Computed values

## SrCaRu2O6 (space group P4/mmm)
CHGNet 0.3.0 (machine-learned potential) results
volume: 12.4 Å³/atom

## GaS (gallium monosulfide), isolated sheet, in-plane strain: +1.5%, biaxial
GGA-PBE results
computed smallest direct gap: 2.315 eV

## Fe5B2Si (space group I4/mcm), ε_biax = -2.4% in the (001) plane
GGA-PBE results
density of states within about 0.4 eV of the Fermi level: 0.832 states/eV per atom
spin polarisation near the Fermi level: -40.39 %
largest spin moment on one atom: 1.947 μB
mean in-plane stress, positive in tension: -8.291 GPa

## InAuSb2 (space group P3m1)
MACE-MPA-0 (machine-learned potential) results
lowest optical phonon at the zone centre (negative if imaginary): 12.51 cm⁻¹

## HfSn2S5Se, isolated sheet, in-plane strain: +0.75%, biaxial
HSE06@PBE results
remark: doubtful
electron affinity: 5.38 eV

## BiSbTe3, isolated sheet, in-plane strain: -3%, biaxial
LDA results
computed smallest direct gap: 1.113 eV

## TiZr3O8 (space group P2/m)
GGA-PBEsol results
energy of formation: -3.34 eV/atom

## Li12Au4SO11 (space group Amm2), -0.75% [010] uniaxial strain
PET-MAD-S 1.6 (machine-learned potential) results
volume: 11.2 Å³/atom

## InBN2 (space group R3m)
GGA-PBEsol results
mean electron mass: 0.17 m_e

## CoAgCu2 (space group Pmm2), -0.8% [001] uniaxial strain
GGA-PBEsol results
lattice constant a: 2.567 Å
lattice constant b: 4.244 Å
lattice constant c: 4.596 Å
density: 9.747 g/cm³
mean distance to the nearest neighbour: 2.528 Å
shortest distance from Co to its first shell of neighbours: 2.548 Å

## InAlSb2 (space group P-4m2), P = 4 GPa
HSE06@PBE results
computed smallest direct gap: 1.592 eV

## AgCrS2 (silver chromium disulfide) (space group R3m), (0001) plane strained biaxially by +2%, remaining dimensions unchanged
HSEsol results
largest spin moment on one atom: 2.827 μB
experimental value: unstrained AgCrS2 (R3m): ordered moment = 2.66 μB (for Cr, 1.5 K, neutron powder diffraction)

## WC-type hafnium monosulfide
HSE results
computed band gap: 0.00 eV

## InGaAl2N4 (space group Cm)
PET-OMAD-S (machine-learned potential) results
energy of formation: -0.83 eV/atom

## SnPtSe4, isolated sheet
revPBE results
computed band gap: 0.87 eV

## Cd2ZnS2Se (space group P3m1), ε_biax = +1.5% in the (0001) plane
GGA-PBE results
computed smallest direct gap: 0.765 eV